## ordered Na0.5K0.5Cl (space group P4/mmm)
DFT-r2SCAN results
cell length a: 4.248 angstrom
unit-cell parameter c: 6.005 angstrom

## Co2NiSi6 (space group I4/mmm)
DFT-PBE results
cell length a: 3.799 angstrom
unit-cell parameter c: 16.14 angstrom
crystal density: 4.921 g/cm³
average nearest-neighbor distance ⟨d_NN⟩: 2.314 angstrom
minimum nearest-neighbour distance: 2.301 angstrom

## 2H-lead iodide, Ga atom occupying a Pb lattice site, -0.75% biaxial strain in the (0001) plane, 1/9 doping
PBE+D3(BJ) results
cell length a: 4.524 angstrom
unit-cell parameter c: 6.944 angstrom
average of the 6 shortest interatomic distances from the doping site: 3.016 angstrom
relative change in mean atomic volume: -1.171 %

## ordered W0.5Mo0.5Ge0.5Si1.5 (space group P4mm), In atom occupying a Ge lattice site, 1/4 substitution
DFT-PBEsol results
cell length a: 3.234 angstrom
unit-cell parameter c: 8.033 angstrom
average of the 10 shortest interatomic distances from the doping site: 2.731 angstrom
relative change in mean atomic volume: 2.032 %

## copper chromium disulfide (CuCrS2) (space group R3m)
DFT-r2SCAN results
cell length a: 3.512 angstrom
unit-cell parameter c: 18.34 angstrom
crystal density: 4.567 g/cm³
average nearest-neighbor distance ⟨d_NN⟩: 2.281 angstrom
minimum nearest-neighbour distance: 2.188 angstrom
experiment: a = 3.48, c = 18.68 Å (layered rhombohedral R3m, powder XRD)

## Pd7Ga3 (space group C2/m)
DFT-PBE results
cell length a: 13.76 angstrom
unit-cell parameter b: 4.109 angstrom
unit-cell parameter c: 5.528 angstrom
crystal density: 10.50 g/cm³
average nearest-neighbor distance ⟨d_NN⟩: 2.566 angstrom
conventional unit-cell parameter β: 105.1 degrees
experiment: a = 13.595, b = 4.055, c = 5.443 Å (powder XRD, on the paper's own axes)

## Ag4GeCS6 (space group Cm)
DFT-PBE results
cell length a: 7.005 angstrom
unit-cell parameter b: 11.81 angstrom
unit-cell parameter c: 7.047 angstrom
crystal density: 4.042 g/cm³
average nearest-neighbor distance ⟨d_NN⟩: 2.134 angstrom
conventional unit-cell parameter β: 93.55 degrees

## SnGePI, two-dimensional crystal
DFT-PBEsol results
cell length a: 3.923 angstrom
unit-cell parameter b: 4.485 angstrom
average nearest-neighbor distance ⟨d_NN⟩: 2.627 angstrom
thickness excluding van der Waals radii: 9.322 angstrom
average distance from I to its 2 nearest neighbors: 3.038 angstrom

## Au5Sb (space group R32)
DFT-PBEsol results
cell length a: 5.194 angstrom
unit-cell parameter c: 13.97 angstrom

## Na3CaLuSe4 (space group P-43m)
DFT-PBEsol results
cell length a: 6.434 angstrom

## half-Heusler yttrium platinum bismuthide, Cu atom occupying a Pt lattice site, Cu doping level: 12.5%
DFT (LDA) results
cell length a: 6.597 angstrom
average of the 8 shortest interatomic distances from the doping site: 2.841 angstrom
relative change in mean atomic volume: -0.272 %

## dihafnium sulfide (Hf2S) (space group P6_3/mmc), Zr atom occupying a Hf lattice site, -0.8% equibiaxial strain parallel to (0001), Zr doping level 6.25%
DFT-PBE results
cell length a: 3.359 angstrom
unit-cell parameter c: 11.86 angstrom
average of the 3 shortest interatomic distances from the doping site: 2.634 angstrom
relative change in mean atomic volume: 0.144 %

## Cu3TeS3Cl (space group Cm), Cd substituting for Cu (site 2 of 2), under -1.6% of biaxial strain in the (10-10) plane, 8.33% Cd
DFT-PBE results
cell length a: 7.947 angstrom
unit-cell parameter b: 7.319 angstrom
unit-cell parameter c: 5.752 angstrom
average of the 4 shortest interatomic distances from the doping site: 2.564 angstrom
relative change in mean atomic volume: 2.910 %

## aluminum phosphide (AlP) (space group I-4m2), Pb atom occupying an Al lattice site, -2% biaxial strain in the (001) plane, 1/16 doping
DFT-PBEsol results
cell length a: 3.790 angstrom
unit-cell parameter c: 5.681 angstrom
average of the 4 shortest interatomic distances from the doping site: 2.623 angstrom
relative change in mean atomic volume: 1.532 %

## Y3InN4 (space group Cmmm)
DFT-PBEsol results
cell length a: 6.731 angstrom
unit-cell parameter b: 9.690 angstrom
unit-cell parameter c: 3.411 angstrom

## hafnium oxide (HfO2), slab model of the (100) surface, thickness t ≈ 10 Å
DFT-PBE results
cell length a: 5.069 angstrom
unit-cell parameter b: 5.100 angstrom
average nearest-neighbor distance ⟨d_NN⟩: 2.013 angstrom
thickness excluding van der Waals radii: 10.20 angstrom

## α-Si3N4 (space group P31c), Bi substituting for Si (site 2 of 2), 1 in 12
DFT-PBEsol results
cell length a: 7.980 angstrom
unit-cell parameter c: 5.698 angstrom
average of the 4 shortest interatomic distances from the doping site: 2.124 angstrom
relative change in mean atomic volume: 6.103 %

## ordered Hf0.5Zr0.25Ti0.25N (space group Cmmm), O atom occupying a N lattice site (next to 4 Hf, 1 Ti and 1 Zr), O doping level: 25%
DFT-PBEsol results
cell length a: 6.289 angstrom
unit-cell parameter b: 8.921 angstrom
unit-cell parameter c: 3.136 angstrom
average of the 6 shortest interatomic distances from the doping site: 2.286 angstrom
relative change in mean atomic volume: 0.208 %

## ZrHfCN (space group P4/mmm)
DFT-PBEsol results
cell length a: 3.239 angstrom
unit-cell parameter c: 4.579 angstrom

## Sr3CdIrO6 (space group R-3c)
DFT (LDA) results
cell length a: 9.409 angstrom
unit-cell parameter c: 11.58 angstrom
experiment: a = 9.657 Å (powder)

## Zr2V3Fe (space group R-3m)
DFT-PBEsol results
cell length a: 5.161 angstrom
unit-cell parameter c: 11.95 angstrom

## KCdSb (space group P4/nmm)
DFT-r2SCAN results
cell length a: 4.828 angstrom
unit-cell parameter c: 8.282 angstrom
experiment: a = 4.778, c = 8.277 Å (tetragonal, powder XRD)

## Fe3Ni2 (space group P4/mmm), Pt atom occupying a Ni lattice site (site 2 of 2), Pt doping level: 12.5%
DFT-PBE results
cell length a: 2.527 angstrom
unit-cell parameter c: 18.34 angstrom
average of the 12 shortest interatomic distances from the doping site: 2.592 angstrom
relative change in mean atomic volume: 2.776 %

## VIr3 (space group I4/mmm), Ag substituting for Ir (site 2 of 2), 1 in 24
DFT-r2SCAN results
cell length a: 3.831 angstrom
unit-cell parameter c: 7.607 angstrom
average of the 12 shortest interatomic distances from the doping site: 2.764 angstrom
relative change in mean atomic volume: 0.721 %